First-principles data

compound	space group	case	theory	remark	result	observed
ThIrGa intermetallic	#189	-	GGA-PBEsol	-	DOS within ~0.2 eV of E_F 0.598 states/eV per atom	-
ZrReB4 (zirconium rhenium boride)	#187	constrained to the NbReB4 lattice	LDA	-	DOS within ~0.4 eV of E_F 0.269 states/eV per atom	-
ReSSe	#186	-	PBE+D3(BJ)	-	unit cell dimension a 3.126 angstrom; length of lattice vector c 12.60 angstrom; crystallographic density D_x 9.260 g/cm3; mean nearest-neighbor separation 2.435 angstrom	-
Hf3Nb3SnSb (hafnium niobium tin antimonide)	#146	-	GGA-PBE	-	DOS within ~0.2 eV of E_F 1.246 states/eV per atom	-
MoHfTe4	P-6m2	-	r²SCAN+rVV10	doubtful: it includes the strain energy of another functional's geometry	formation energy from the elements -0.51 eV atom⁻¹	-
sodium lanthanum titanate	#123	-	GGA-PBEsol	doubtful	effective mass of electrons 0.60 m_0	-
Ge3Si3N8	#174	-	GGA-PBEsol	-	volume 11.4 Å3/atom	-
In3GaP4 (indium gallium phosphide)	#215	-	GW (G₀W₀@PBE)	-	computed band gap 1.38 eV	In0.75Ga0.25P (P63mc): band gap = 1.6 eV (nanostructure, 10 K, photoluminescence assigned to band-to-band emission)
WMoO6	-	sheet, -1.5% biaxial strain in its plane	HSE03	-	computed smallest direct gap 2.814 eV	-
WMo intermetallic	#65	(001) biaxial strain, ε = -2%	GGA-PBEsol	doubtful: the k-mesh, or the interpolation on it, may be too coarse	DOS within ~0.2 eV of E_F 0.558 states/eV per atom	-
NiFe	Pm-3m	-	vdW-DF-cx	-	DOS within ~0.2 eV of E_F 1.574 states/eV per atom; mean Fermi velocity ⟨v_F⟩ 2.378 10⁵ m/s; spin polarization near the Fermi level -82.85 %; max. atomic spin moment m_s 2.670 μB	Fe0.5Ni0.5 (alloy, Fm-3m): ordered moment = 2.6 μB (for Fe, neutron diffraction and magnetometry)
ReSeTe	-	sheet	GGA-PBEsol	-	electron work function 4.12 eV	-
Ag2ClBr	#166	-	GFN1-xTB (tight binding)	-	C33 56.73 GPa; C44 18.73 GPa; isotropic Poisson ratio (VRH) 0.425; longitudinal wave speed c_L in a polycrystal 3.428 km s⁻¹; speed of sound (shear waves, polycrystal) 1.241 km s⁻¹; Debye temperature (elastic) 146.8 K	-
Hf2Ti2AlN3 (hafnium titanium aluminum nitride)	#164	(0001) biaxial strain, ε = -0.75%	PET-MAD-S 1.6 (machine-learned potential)	-	strain energy 1.646 meV atom⁻¹; mean in-plane normal stress in the tension-positive convention -2.865 GPa	-
ZnSiO3	Ibam	-	PET-OMat-S (machine-learned potential)	-	volume 14.4 Å3/atom	ZnSiO3 (C2/c): volume = 11.05 Å³/atom (diffraction)
WVO4 (tungsten vanadium oxide)	#65	-3% strain along the [100] axis, no transverse cell relaxation	GGA-PBEsol	-	net spin moment 0.00 μ_B/atom	-